hexagonal Au2PtPd (space group P-6m2, #187)
functional: MACE-MPA-0 (machine-learned potential)
formation energy from the elements: 0.01 eV/atom

trigonal Al2NP (space group P3m1, #156), under biaxial strain of +1% in the (0001) plane
functional: PBEsol+D3(BJ)
remark: without LO-TO splitting
top zone-centre optical mode: 649 cm^-1

L21 SnNi2Mn, -2% strain applied along the [110] axis
functional: DFT-PBEsol
cell volume per atom: 13.2 A^3/atom
measured: unstrained SnNi2Mn (Fm-3m): volume 13.85 Å³/atom (diffraction)

Al3B5N8 (space group P3m1), at 1 GPa
functional: r2SCAN+D3(BJ)
density of electronic states g(E) within roughly 0.4 eV on either side of the Fermi level: 0.161 states/eV per atom

orthorhombic Mn (space group Fmmm, #69), 5 GPa
functional: DFT-PBE
lattice constant a: 2.744 Å
lattice parameter b: 3.959 Å
length of lattice vector c: 4.035 Å
density ρ: 8.326 g/cm^3
average distance from each atom to its closest neighbor: 2.408 Å
minimum distance from Mn to its nearest neighbors: 2.408 Å
measured: Mn (alpha, I-43m) at ambient pressure: density 7.44 g/cm³ (293 K)

body-centered cubic Ta
functional: DFT-PBE
density of electronic states g(E) within roughly 0.2 eV on either side of the Fermi level: 1.347 states/eV per atom
Fermi velocity averaged over the Fermi surface: 5.884 10⁵ m/s

orthorhombic Sn2CuAg5 (space group Pmm2, #25)
functional: DFT-PBE
cell volume per atom: 18.7 A^3/atom

cubic CsRbSbTlCl6 (space group F-43m, #216)
functional: rev-vdW-DF2
CBM effective mass: 0.25 m₀

monoclinic AsAl2BN4 (space group Pm, #6)
functional: DFT-PBEsol
harmonic mean of the directional hole effective masses: 1.140 m₀

rhombohedral ordered Cd0.5Zn0.5SiO3 (space group R3, #146), under biaxial strain of +3% in the (0001) plane
functional: DFT-r2SCAN
lattice constant a: 4.976 Å
length of lattice vector c: 14.29 Å
density ρ: 5.363 g/cm^3
average distance from each atom to its closest neighbor: 1.866 Å
minimum distance from Si to its nearest neighbors: 1.780 Å
distance from Si to its farthest first-shell neighbor: 1.892 Å

cubic FeEu3O (space group Pm-3m, #221)
functional: SevenNet-0 (machine-learned potential)
remark: without LO-TO splitting
top zone-centre optical mode: 127 cm^-1

tetragonal NiRhFe2 (space group P4/mmm, #123), -1.5% strain applied along the [001] axis
functional: DFT-PBE
cell volume per atom: 12.5 A^3/atom

W2Mo2Se7Te (space group P3m1)
functional: GFN1-xTB (tight binding)
theoretical direct band gap: 1.194 eV

CuAl2-type CrSb2 (space group I4/mcm), spins alternating (100) planes
functional: rSCAN
density of electronic states g(E) within roughly 0.4 eV on either side of the Fermi level: 0.596 states/eV per atom
maximum site-projected spin moment: 2.413 μB
measured: CrSb2 (marcasite/loellingite type, Pnnm): ordered moment 1.94 μB (for Cr, 4 K, neutron diffraction)

Zn2InAl3O8 (space group Cm)
functional: SCAN
remark: doubtful: it includes the strain energy of another functional's geometry
formation energy from the elements: -2.58 eV/atom

tetragonal V8CN (space group P4/mmm, #123)
functional: DFT-PBE
density of electronic states g(E) within roughly 0.2 eV on either side of the Fermi level: 1.298 states/eV per atom